Crystal; Symmetry; System; Functional; Remark; Result; experiment
GaS; P6₃/mmc; initial structure: NiAs type; rev-vdW-DF2; -; "average DOS within approximately ±0.2 eV of the Fermi level 0.293 states/eV per atom; mean magnitude of the group velocity on the Fermi surface 8.074 10⁵ m/s; energy difference ΔE with respect to the R-3m phase 255.7 meV per atom"; -
Ti₃RhAl₃Sn₂; P-62m; in the Sc₃RhAl₃Sn₂ lattice; r²SCAN; -; magnetic moment 0.34 μ_B/atom; -
ThIn2F6; P-62m; -; r²SCAN; -; "crystal density 6.148 g/cm³; average nearest-neighbor distance 2.438 Å; lattice parameter a 6.838 Å; lattice parameter c 3.839 Å; average distance from In to its 9 nearest neighbors 2.901 Å"; -
LaAgO; P4/nmm; -; SevenNet-0 (machine-learned potential); -; formation energy -1.96 eV per atom; -
PdNi2InSb; P3m1; -; HSE12; -; calculated Eg 0.00 eV; -
NbRu3Si2; P4/mmm; -; HSE06; doubtful: it includes the strain energy of another functional's geometry; formation energy -0.71 eV per atom; -
LiCd₂GaS₄; I-42m; biaxial ε∥ = +1.5%, (001) plane; GGA-PBEsol; -; V/N 22.4 A^3/atom; -
In₂Te₅; I4/m; biaxial ε∥ = -3%, (001) plane; HSE06; -; V/N 34.1 A^3/atom; unstrained In2Te5 (C2/c): volume 35.19 Å³/atom (diffraction)
LaAlSeS; Pm; biaxial ε∥ = +1.6%, (001) plane; r²SCAN; -; calculated Eg^dir 1.198 eV; -
V₂HfWS₈; Pmm2; -; r2SCAN+D3(BJ); without LO-TO splitting; highest optical phonon frequency at Γ 406 1/cm; -
Cs₂AuAs; Cmcm; pressure: 8 GPa; r²SCAN; -; "d_max from As to its first coordination shell 2.471 Å; volume strain εV -21.85 %"; -
Ir₂PbGe; P-6m2; -; SCAN+rVV10; -; V/N 18.1 A^3/atom; -